Simulation summary

When ZrTeSe (#164) is calculated with rVV10, the elastic constant C33 is 42.51 GPa, the elastic constant C44 is 12.14 GPa and the Poisson's ratio (Hill average) is 0.240. When Nb₅WCr₄ (#123) is calculated with DFT-PBEsol, the elastic constant C33 is 384.0 GPa, the elastic constant C44 is 42.70 GPa, the Poisson's ratio (Hill average) is 0.367, the longitudinal speed of sound in a polycrystal is 5.714 km/s, the transverse speed of sound in a polycrystal is 2.619 km/s and the elastic Debye temperature is 357.7 K. When Lu4ZrAg5 (P4/mmm) is calculated with DFT-PBEsol, the elastic constant C33 is 112.9 GPa, the elastic constant C44 is 44.85 GPa, the Poisson's ratio (Hill average) is 0.346, the longitudinal speed of sound in a polycrystal is 3.527 km/s, the transverse speed of sound in a polycrystal is 1.710 km/s and the elastic Debye temperature is 207.1 K. We ran DFT-HSE06 on Ta₃TiC₂Ge₂ (#156) and found that its elastic constant C33 is 332.6 GPa, its elastic constant C44 is 166.8 GPa, its Poisson's ratio (Hill average) is 0.308, its longitudinal speed of sound in a polycrystal is 5.400 km/s, its transverse speed of sound in a polycrystal is 2.842 km/s and its elastic Debye temperature is 394.2 K. When LaRh2Ga2 (P4/nmm) is calculated with DFT-PBEsol, the elastic constant C33 is 181.1 GPa, the elastic constant C44 is 27.56 GPa, the Poisson's ratio (Hill average) is 0.385, the longitudinal speed of sound in a polycrystal is 4.439 km/s, the transverse speed of sound in a polycrystal is 1.920 km/s and the elastic Debye temperature is 244.6 K. When it is measured, the Debye temperature is 220 K (polycrystal, calorimetric, relaxation calorimetry). When TeSbCl (#156) is calculated with rev-vdW-DF2, the elastic constant C33 is 28.88 GPa, the elastic constant C44 is 12.98 GPa and the Poisson's ratio (Hill average) is 0.259. We ran DFT-r2SCAN on Sc3SnP2 (P63/mmc) and found that its elastic constant C33 is 158.9 GPa, its elastic constant C44 is 67.11 GPa, its Poisson's ratio (Hill average) is 0.230, its longitudinal speed of sound in a polycrystal is 6.215 km/s, its transverse speed of sound in a polycrystal is 3.680 km/s and its elastic Debye temperature is 441.2 K. When La₄Sn₃ (#148) (on the lattice of La4Zn3) is calculated with DFT-r2SCAN, the elastic constant C33 is 113.2 GPa, the elastic constant C44 is 21.85 GPa, the Poisson's ratio (Hill average) is 0.356, the longitudinal speed of sound in a polycrystal is 3.916 km/s, the transverse speed of sound in a polycrystal is 1.851 km/s and the elastic Debye temperature is 205.8 K. We ran DFT-HSE06 on Be2CuScTe4 (I-42m) and found that its elastic constant C33 is 88.64 GPa, its elastic constant C44 is 21.38 GPa, its Poisson's ratio (Hill average) is 0.333, its longitudinal speed of sound in a polycrystal is 3.945 km/s, its transverse speed of sound in a polycrystal is 1.976 km/s and its elastic Debye temperature is 221.8 K. When RuAl2B2 (P4/mbm) is calculated with DFT-r2SCAN, the elastic constant C33 is 394.7 GPa, the elastic constant C44 is 72.76 GPa, the Poisson's ratio (Hill average) is 0.263, the longitudinal speed of sound in a polycrystal is 8.243 km/s, the transverse speed of sound in a polycrystal is 4.676 km/s and the elastic Debye temperature is 711.1 K. We ran DFT-r2SCAN on W₂RuPt (#123) and found that its elastic constant C33 is 545.2 GPa, its elastic constant C44 is 216.6 GPa, its Poisson's ratio (Hill average) is 0.271, its longitudinal speed of sound in a polycrystal is 5.547 km/s, its transverse speed of sound in a polycrystal is 3.107 km/s and its elastic Debye temperature is 417.5 K. We ran DFT-PBEsol on Pd₄Ag₃Al (#139) and found that its elastic constant C33 is 182.2 GPa, its elastic constant C44 is 86.58 GPa, its Poisson's ratio (Hill average) is 0.367, its longitudinal speed of sound in a polycrystal is 4.575 km/s, its transverse speed of sound in a polycrystal is 2.096 km/s and its elastic Debye temperature is 284.2 K. We ran DFT-HSE06 on YZn₂Al (#194) (on the lattice of YPd2Al) and found that its elastic constant C33 is 108.4 GPa, its elastic constant C44 is 64.10 GPa, its Poisson's ratio (Hill average) is 0.242, its longitudinal speed of sound in a polycrystal is 5.196 km/s, its transverse speed of sound in a polycrystal is 3.030 km/s and its elastic Debye temperature is 376.5 K. We ran DFT-PBEsol on ZnGa₂GeO₆ (#146) (on the lattice of ZnIn2GeO6) and found that its elastic constant C33 is 31.94 GPa, its elastic constant C44 is 19.85 GPa, its Poisson's ratio (Hill average) is 0.040, its longitudinal speed of sound in a polycrystal is 3.623 km/s, its transverse speed of sound in a polycrystal is 2.508 km/s and its elastic Debye temperature is 362.6 K. When Pt₅Cu (#123) is calculated with DFT-HSE06, the elastic constant C33 is 276.3 GPa, the elastic constant C44 is 58.14 GPa, the Poisson's ratio (Hill average) is 0.407, the longitudinal speed of sound in a polycrystal is 3.967 km/s, the transverse speed of sound in a polycrystal is 1.571 km/s and the elastic Debye temperature is 216.8 K. When ZnAl₂Te₄ (zinc aluminum telluride) (#111) is calculated with DFT (LDA), the elastic constant C33 is 62.20 GPa, the elastic constant C44 is 30.70 GPa, the Poisson's ratio (Hill average) is 0.264, the longitudinal speed of sound in a polycrystal is 3.755 km/s, the transverse speed of sound in a polycrystal is 2.127 km/s and the elastic Debye temperature is 229.6 K. When Sr₂ZrO₂Se₂ (#139) is calculated with DFT (LDA), the elastic constant C33 is 122.5 GPa, the elastic constant C44 is 33.61 GPa, the Poisson's ratio (Hill average) is 0.243, the longitudinal speed of sound in a polycrystal is 5.351 km/s, the transverse speed of sound in a polycrystal is 3.119 km/s and the elastic Debye temperature is 383.1 K. We ran DFT-PBEsol on Sc8Si (I4/mmm) and found that its elastic constant C33 is 86.20 GPa, its elastic constant C44 is 41.68 GPa, its Poisson's ratio (Hill average) is 0.293, its longitudinal speed of sound in a polycrystal is 5.628 km/s, its transverse speed of sound in a polycrystal is 3.043 km/s and its elastic Debye temperature is 362.4 K. When ScOF (scandium oxide fluoride) (#166) is calculated with DFT-PBEsol, the elastic constant C33 is 174.7 GPa, the elastic constant C44 is 104.5 GPa, the Poisson's ratio (Hill average) is 0.318, the longitudinal speed of sound in a polycrystal is 7.665 km/s, the transverse speed of sound in a polycrystal is 3.964 km/s and the elastic Debye temperature is 599.4 K. When RbCuC₂ (#131) is calculated with DFT-PBEsol, the elastic constant C33 is 17.12 GPa, the elastic constant C44 is 2.88 GPa and the Poisson's ratio (Hill average) is 0.299. When Sc₅AuAg₄ (#123) is calculated with DFT-r2SCAN, the elastic constant C33 is 123.6 GPa, the elastic constant C44 is 49.34 GPa, the Poisson's ratio (Hill average) is 0.338, the longitudinal speed of sound in a polycrystal is 4.392 km/s, the transverse speed of sound in a polycrystal is 2.171 km/s and the elastic Debye temperature is 268.1 K. When MgLaNi₂P₂ (#164) is calculated with DFT-r2SCAN, the elastic constant C33 is 109.8 GPa, the elastic constant C44 is 66.87 GPa, the Poisson's ratio (Hill average) is 0.287, the longitudinal speed of sound in a polycrystal is 5.648 km/s, the transverse speed of sound in a polycrystal is 3.084 km/s and the elastic Debye temperature is 406.3 K. We ran DFT-PBEsol on MgPb₄S₃Se₂ (#139) and found that its elastic constant C33 is 122.3 GPa, its elastic constant C44 is 10.50 GPa, its Poisson's ratio (Hill average) is 0.294, its longitudinal speed of sound in a polycrystal is 3.442 km/s, its transverse speed of sound in a polycrystal is 1.859 km/s and its elastic Debye temperature is 209.6 K. We ran DFT-r2SCAN on CaSr₃Pd (#107) (on the lattice of BaSr3Pd) and found that its elastic constant C33 is 17.35 GPa, its elastic constant C44 is 9.19 GPa, its Poisson's ratio (Hill average) is 0.189, its longitudinal speed of sound in a polycrystal is 2.984 km/s, its transverse speed of sound in a polycrystal is 1.848 km/s and its elastic Debye temperature is 167.1 K. When PbSrPBr (#160) is calculated with DFT-r2SCAN, the elastic constant C33 is 25.96 GPa, the elastic constant C44 is 10.88 GPa, the Poisson's ratio (Hill average) is 0.257, the longitudinal speed of sound in a polycrystal is 2.839 km/s, the transverse speed of sound in a polycrystal is 1.625 km/s and the elastic Debye temperature is 169.7 K. We ran DFT-PBEsol on ZrSi₂ (zirconium disilicide) (#180) and found that its elastic constant C33 is 375.5 GPa, its elastic constant C44 is 80.77 GPa, its Poisson's ratio (Hill average) is 0.208, its longitudinal speed of sound in a polycrystal is 7.446 km/s, its transverse speed of sound in a polycrystal is 4.520 km/s and its elastic Debye temperature is 587.0 K. Experiment gives ZrSi2 (Cmcm) a Poisson's ratio of 0.22 and a Debye temperature of 678 K. We ran DFT-PBEsol on CdGaBiSe (R3m) and found that its elastic constant C33 is 85.35 GPa, its elastic constant C44 is 15.28 GPa, its Poisson's ratio (Hill average) is 0.322, its longitudinal speed of sound in a polycrystal is 3.286 km/s, its transverse speed of sound in a polycrystal is 1.685 km/s and its elastic Debye temperature is 181.0 K. When YPd₂Al₃ (#191) (on the lattice of UPd2Al3) is calculated with DFT-r2SCAN, the elastic constant C33 is 244.1 GPa, the elastic constant C44 is 68.79 GPa, the Poisson's ratio (Hill average) is 0.255, the longitudinal speed of sound in a polycrystal is 5.896 km/s, the transverse speed of sound in a polycrystal is 3.379 km/s and the elastic Debye temperature is 429.1 K. We ran DFT-PBEsol on Ba₆Mn₂N₆O (#148) and found that its elastic constant C33 is 84.43 GPa, its elastic constant C44 is 23.98 GPa, its largest spin moment on one atom is 0.435 μB, its Poisson's ratio (Hill average) is 0.278, its longitudinal speed of sound in a polycrystal is 4.179 km/s and its transverse speed of sound in a polycrystal is 2.316 km/s. We ran WC on CdHfN₂ (#141) and found that its elastic constant C33 is 215.2 GPa, its elastic constant C44 is 101.5 GPa, its Poisson's ratio (Hill average) is 0.291, its longitudinal speed of sound in a polycrystal is 5.473 km/s, its transverse speed of sound in a polycrystal is 2.973 km/s and its elastic Debye temperature is 424.9 K. When SrScIr2Ga2 (P-3m1) is calculated with DFT-HSE06, the elastic constant C33 is 111.4 GPa, the elastic constant C44 is 38.84 GPa, the Poisson's ratio (Hill average) is 0.270, the longitudinal speed of sound in a polycrystal is 4.057 km/s, the transverse speed of sound in a polycrystal is 2.277 km/s and the elastic Debye temperature is 276.1 K. We ran HSEsol on Ba₂BiBr (#166) and found that its elastic constant C33 is 22.73 GPa, its elastic constant C44 is 15.61 GPa, its Poisson's ratio (Hill average) is 0.257, its longitudinal speed of sound in a polycrystal is 2.620 km/s, its transverse speed of sound in a polycrystal is 1.498 km/s and its elastic Debye temperature is 142.9 K.